{"compound": "Cd4SSe2Te", "space_group": "P-4m2", "method": "WC", "harmonic average of the effective mass of holes over crystal directions [m_0]": 0.161}
{"compound": "Sr2Bi2Se7", "space_group": "Imma", "method": "r²SCAN", "formation energy [eV atom⁻¹]": -0.86}
{"compound": "CoPd3", "space_group": "I4/mmm", "method": "PBEsol", "calculated E_gap [eV]": 0.00}
{"compound": "TaMnRh2", "space_group": "P4/mmm", "method": "HSE06", "remark": "doubtful: it relaxed to a cell whose proportions differ from the given one's by over 8%", "formation energy [eV atom⁻¹]": -0.65}
{"compound": "m-ZrO2", "system": "-1.2% axial strain in the [010] direction", "method": "evGW0@r²SCAN", "calculated lowest direct bandgap [eV]": 5.564, "measured": "unstrained ZrO2 (monoclinic, P21/c): smallest direct gap 5.3 eV (electron energy loss spectroscopy)"}
{"compound": "LaPdInGa2", "space_group": "F222", "method": "r²SCAN", "electronic density of states near the Fermi level (within about 0.4 eV) [states/eV per atom]": 0.441}
{"compound": "LuGeNO2", "space_group": "Imma", "method": "mBJ", "harmonic average of the effective mass of holes over crystal directions [m_0]": 0.950}
{"compound": "CaIr2SiPb", "space_group": "I4mm", "system": "lattice fixed to that of CaIr2SiGe", "method": "HSE06", "remark": "without LO-TO splitting", "highest-frequency Γ mode without LO–TO splitting [cm⁻¹]": 478}